Simulation summary

Cs3Sn2HO3 in P-3m1, start: HSE06 / derived from G₀W₀@HSE06 / one-shot GW bandgap correction ΔEg on top of HSE06: 1.02 eV
LiBeAlF6 in P312 / HSE06 / calculated minimum direct energy gap: 10.70 eV
CsFeW2O8 in P-3m1 / r2SCAN+U / net magnetization: 0.0 Bohr magnetons per atom
AlAsO3 in P-31c / r2SCAN+D4 / ΔHf: -2.3 eV per atom
LiHCO3·H2O in P1 / r2SCAN+rVV10 / volume per atom: 8 Å³/atom
Hf3Ir3BeSi2 in P-62m / r2SCAN / ΔHf: -1.1 eV per atom
KFeCr2Te3 in P2_1/m / PBE / largest site-resolved magnetic moment: 1.95 μ_B / saturation magnetisation μ_0M_s: 0.00 T
NaSiO(AsO4) in C2/c / r2SCAN / net magnetization: 0.0 Bohr magnetons per atom
TiCuAl in Cmcm / r2SCAN / ΔHf: -0.4 eV per atom
GeSi2N4 in Fd-3m / PBE / net magnetization: 0.0 Bohr magnetons per atom
Ca2CdSnS4 in Pmm2 / r2SCAN / volume per atom: 23 Å³/atom
rutile SnO2 / HSE06 / volume per atom: 12 Å³/atom [measured: volume = 11.91 Å³/atom (diffraction)]
Ta3MoNi2 in Fmm2 / r2SCAN / mass per unit volume: 13.89 g/cm3 / atomization energy per atom: 6.65 eV per atom / D(EF): 0.77 per eV per atom
AgCdAs in Pnma / r2SCAN / calculated bandgap energy: 0.0 eV
CsCu2Br3 in Cmcm / HSEsol / volume per atom: 29 Å³/atom [measured: volume = 29.52 Å³/atom (diffraction)]
Al3CrO6 in R32 / PBE / bulk modulus: 225 GPa
MgRu2O6 in P312 / r2SCAN / net magnetization: 0.0 Bohr magnetons per atom
BaSrPtH6 in Aea2 / DD-r2SCANH with spin-orbit coupling / smallest vertical gap relative to the band gap Eg, both from DD-r2SCANH: 0.02 eV
SrRhSi in P4/nmm, nonmagnetic calculation / r2SCAN / bulk modulus: 41 GPa
CsLuSeBr2 in Pnma / r2SCAN+rVV10 / net magnetization: 0.0 Bohr magnetons per atom
cubic CsSnBr3 / HSE06 / calculated minimum direct energy gap: 0.86 eV / calculated band gap including spin-orbit coupling: 0.48 eV
SrB2O4 in C2/c / r2SCAN / volume per atom: 12 Å³/atom [measured: SrB2O4 (Pbcn): volume = 12.26 Å³/atom (293 K, diffraction)]
CoAl(BO3)2 in R-3 / r2SCAN / shear modulus of elasticity: 156 GPa / elastic modulus (E): 382 GPa
TaN in P-62m / r2SCAN / bulk modulus: 327 GPa [measured: bulk modulus = 288 GPa (powder, synchrotron X-ray diffraction in a diamond anvil cell)]